Calculated properties

We ran rev-vdW-DF2 on VMoSe₂Te₂ [P3m1, trigonal] and found that its heat of formation is -0.47 eV atom⁻¹.
We ran GGA-PBEsol on Ir₂SnGe [P6̄m2, hexagonal] (1 + 1 superlattice) and found that its heat of formation is -0.21 eV atom⁻¹.
When Ti₂FeCoNi₂GaAl [Pmm2, orthorhombic] (1 + 1 superlattice) is calculated with SevenNet-0 (machine-learned potential), the heat of formation is -0.60 eV atom⁻¹.
When VPdPt [Pmmn, orthorhombic] (2 + 2 superlattice) is calculated with PET-MAD-S 1.6 (machine-learned potential), the heat of formation is -0.45 eV atom⁻¹.
When ScInAl₂Sb₄ [P3m1, trigonal] (1 + 1 superlattice) is calculated with GGA-PBEsol, the heat of formation is -0.11 eV atom⁻¹.
We ran r²SCAN on CaF2-type platinum dialuminide and found that its heat of formation is -0.97 eV atom⁻¹. As measured, it has a formation enthalpy of -252 kJ/mol (quoted from the de Boer and Pretorius compilations).
When MoWBC2 [Pmm2] (2 + 2 superlattice) is calculated with GGA-PBEsol, the heat of formation is 0.28 eV atom⁻¹.
We ran HSE on BiInAs₂ [R3m, rhombohedral] (remark: doubtful: it includes the strain energy of another functional's geometry) and found that its heat of formation is 0.06 eV atom⁻¹.
When TaMoC2 [P-6m2] (3 + 3 superlattice) is calculated with GGA-PBEsol, the heat of formation is -0.22 eV atom⁻¹.
We ran rMS-RPBEl on HfPb₂ [Cmcm, orthorhombic] (remark: doubtful: it includes the strain energy of another functional's geometry) and found that its heat of formation is 0.07 eV atom⁻¹.
We ran PET-OMat-S (machine-learned potential) on beta-magnesium silicide and found that its heat of formation is -0.15 eV atom⁻¹. Measurements on it find a formation enthalpy of -67 kJ/mol.
When CsTlPdSe₂ [Imm2, orthorhombic] is calculated with HSE, the heat of formation is -0.74 eV atom⁻¹.
We ran GGA-PBEsol on Pt₆AgAu [P4/mmm, tetragonal] (3 + 3 superlattice) and found that its heat of formation is 0.04 eV atom⁻¹.
When MgZnSn₂Sb₄ [I4̄, tetragonal] (1 + 1 superlattice) is calculated with HSE, the heat of formation is -0.16 eV atom⁻¹.
When WCo₅ [Cmmm, orthorhombic] is calculated with r²SCAN (remark: doubtful: it includes the strain energy of another functional's geometry), the heat of formation is 0.15 eV atom⁻¹.
When CuPdAu₂Ni₂Sn₄ [P3m1, trigonal] (1 + 1 superlattice) is calculated with LAK (remark: doubtful: it includes the strain energy of another functional's geometry), the heat of formation is 0.00 eV atom⁻¹.
When BeCu₂SiSe₂S₂ [Amm2, orthorhombic] (1 + 1 superlattice) is calculated with AM05 (remark: doubtful: it includes the strain energy of another functional's geometry), the heat of formation is -0.41 eV atom⁻¹.
We ran r²SCAN on Sc4Mn2Fe2Si3Ge [Pm] (2 + 2 superlattice) and found that its heat of formation is -0.63 eV atom⁻¹.
When In8BiSb [P-3m1] (2 + 2 superlattice) is calculated with GGA-PBEsol, the heat of formation is 0.03 eV atom⁻¹.
We ran GGA-PBEsol on LaScAl₄ [Pmma, orthorhombic] (2 + 2 superlattice) and found that its heat of formation is -0.46 eV atom⁻¹.
We ran GGA-PBEsol on LuTi₂Ir₂ [I4/mmm, tetragonal] and found that its heat of formation is -0.75 eV atom⁻¹.
We ran WC on AgScS₂ [I4̄2d, tetragonal] (remark: doubtful: it includes the strain energy of another functional's geometry) and found that its heat of formation is -1.11 eV atom⁻¹.
When SrNiRuSiGe [Imm2] (1 + 1 superlattice) is calculated with r²SCAN, the heat of formation is -0.61 eV atom⁻¹.
We ran SCAN on Co₂Zn₂SnGe [Amm2, orthorhombic] (1 + 1 superlattice) (remark: doubtful: it includes the strain energy of another functional's geometry) and found that its heat of formation is -0.02 eV atom⁻¹.